Simulation summary

formula	symmetry	system	method	remark	result	lab value
rhombohedral SnGeSi6	R3m	-	hybrid DFT (HSE06)	-	calculated lowest direct bandgap 0.839 eV	-
trigonal ZrSn4S8Se2	P3m1	+1.5% biaxial strain in the (0001) plane	DFT-LDA	-	calculated E_gap 0.56 eV	-
cubic Ca3CSe	Pm-3m	-	DFT-LDA	-	formation enthalpy -0.72 eV/atom	-
θ-Al2O3	-	-	PET-OMAD-S (machine-learned potential)	-	V/N 9.4 Å³ per atom	volume = 9.37 Å³/atom (diffraction)
orthorhombic Li12Mn4SO11	Amm2	-	DFT (PBEsol)	not the ground state	formation enthalpy -1.75 eV/atom	-
NbN	I41md	-	rev-vdW-DF2	-	V/N 11.0 Å³ per atom	NbN (Fm-3m): volume = 10.52 Å³/atom (diffraction)
rhombohedral yttrium indium aluminum oxide YInAl2O6	R32	-	DFT (PBE)	-	lattice parameter a 5.268 Å; c-axis lattice parameter 12.88 Å; density 5.692 g/cm3; average nearest-neighbor distance 1.963 Å; minimum first-shell coordination distance d_min of In 2.125 Å; longest In bond length in the first coordination shell 2.125 Å	-
SnSiS2Se2	-	sheet, on the lattice of SnGeS2Se2	hybrid DFT (HSE06)	doubtful	electron affinity (EA) 5.81 eV	-
orthorhombic intermetallic Ir2NiAgAl8	C222	-	MACE-MPA-0 (machine-learned potential)	-	V/N 15.7 Å³ per atom	-
Ni2In-type MnPtGa	-	no spin	DFT-LDA	-	density of states N(E) averaged over approximately EF ± 0.4 eV 1.813 states/eV per atom	-
TiTaGe2	Pmm2	on the lattice of TiTaSi2	DFT (PBEsol)	-	density of states N(E) averaged over approximately EF ± 0.2 eV 0.521 states/eV per atom; avg. Fermi velocity vF 5.351 10⁵ m/s	-
rhombohedral AgNO3	R-3c	on the lattice of NaNO3	HSE06@PBE	-	calculated E_gap 3.11 eV	-
cubic PbTiO3	Pm-3m	-	DFT (PBEsol)	doubtful	me* 0.64 m_e	-
Fe3CoB4	Pm	+1% uniaxial strain along [001]	PET-OMat-S (machine-learned potential)	-	ΔE vs. the undeformed cell 0.587 meV atom⁻¹; stress along the uniaxial loading direction (positive for tension) 2.439 GPa	-
monoclinic CrNiSiO5	C2/c	-	PBE+U	-	lattice parameter a 7.460 Å; b-axis lattice constant 7.687 Å; c-axis lattice parameter 7.205 Å; β (conventional cell) 121.1 degrees	-
collinsite (Ca2MgH4P2O10)	-	-	DFT (PBEsol)	-	formation enthalpy -2.37 eV/atom	-